formula & space group & theory & crystal density [g/cm^3] & average nearest-neighbor distance [Å] & length of lattice vector a [Å] & cell parameter along the c axis [Å] & average distance from the Zr site to its 6 nearest neighbors [Å] & experiment \\
\hline
ZrSe2 (zirconium selenide) & P-3m1, No. 164 & PBE+D3(BJ) & 5.671 & 2.686 & 3.737 & 6.034 & 2.686 & density = 5.47 g/cm³, a = 3.766, c = 6.15 Å \\